First-principles data

Compound	Symmetry	Case	Functional	Remark	Volume [Å³ per atom]	measured
Al₃CuNi₂	P3m1, #156	-	HSE03	-	13.0	-
Cu₅Ta	P4/mmm, #123	-	PBEsol	-	12.5	-
Hg₅SrP₄	P3̄m1, #164	-	SOGGA	-	22.1	-
C₂HgN₂	I4̄2d, #122	-	PET-OMAD-S+D3(BJ) (machine-learned potential)	doubtful: it relaxed to a cell whose proportions differ from the given one's by over 8%	20.3	volume = 20.64 Å³/atom (diffraction)
Al₈Hg	I4/mmm, #139	-	PBEsol	-	16.9	-
Ag₅Te₂Cl	C2/m, #12	-	PBEsol	doubtful: it relaxed to a cell whose proportions differ from the given one's by over 8%	23.2	Ag5Te2Cl (P21/c): volume = 22.66 Å³/atom (diffraction)
BiGaMg₂O₆	R3, #146	-	TPSSh	-	11.0	-
CrCa₂O₃I	P4/nmm, #129	-	LDA	-	15.6	-
Al₃MgSr₂	Cm, #8	-	PBEsol	-	26.1	Al3MgSr2 (P63/mmc): volume = 29.69 Å³/atom (293 K, diffraction)
InB₃P₃As	Cm, #8	at a pressure of 2 GPa	PBEsol	-	14.9	-
HfS2O6	P-3m1	-	optPBE-vdW	-	15.1	-
RuBi2	C2/m	-	PBEsol	-	24.7	-
ZrScP₂	R3̄m, #166	-	SG4	-	17.9	-
AgCs₅As₂	R3̄m, #166	-	HSE06	-	41.5	-
C6H8O4	P1	at 2 GPa	rVV10	-	8.0	C6H8O4 (P1) at ambient pressure: volume = 9.21 Å³/atom (293 K, diffraction)
ordered W₀.₇₅Mo₀.₂₅O₃	Pmm2, #25	at a pressure of 12 GPa	CHGNet 0.3.0 (machine-learned potential)	-	13.6	-